Calculated properties

* Rb₂HgP [R3̄m]: r²SCAN shear modulus 8 GPa, Young's modulus 22 GPa
* Li₄Mn₃Ga₂Te₉ [C2], (100) surface plane: r²SCAN work function 5.43 eV
* Nb₅O₇ [Pmm2]: r²SCAN tensile strain at the peak stress 10 %, ideal tensile strength along c 24.5 GPa
* SrCoMnN₂ [P1]: r²SCAN formation energy -0.55 eV per atom
* ZrNbMoS5 [Pc]: r2SCAN+rVV10 formation energy -1.38 eV per atom
* Fe2Ni [I4/mmm], (101) surface: GGA-PBEsol surface energy 2.87 J/m²
* Ni₂Fe₂O₃(TeO₃)₂ [P321]: r2SCAN+U+rVV10 magnetic moment 0.00 μB per atom
* (ClOF₃)(ClF₃) [P2₁2₁2₁]: HSE calculated least direct gap 4.99 eV
* KNaSiF6 [Pna21]: r²SCAN volume 13.6 Å³ per atom; vs measured: KNaSiF6 (Pnma): volume = 13.94 Å³/atom (diffraction)
* ScRu₃Au [Pbcm]: r²SCAN formation energy -0.29 eV per atom
* BaFe₂O₃(OH)₂·9H₂O [P1̄]: HSE06+D3 (remark: the magnetic order is undecided) magnetic moment 0.00 μB per atom
* LiCuMg₅NiO₈ [Immm], double counting: following, bands: r2scan, kelvin: 600: r2SCAN+DMFT at 600 K, paramagnetic gap of the paramagnet by DMFT 4.0 eV, paramagnet's largest lasting local moment along one axis by DMFT 1.84 μB, largest instantaneous local moment along one axis by DMFT 1.88 μB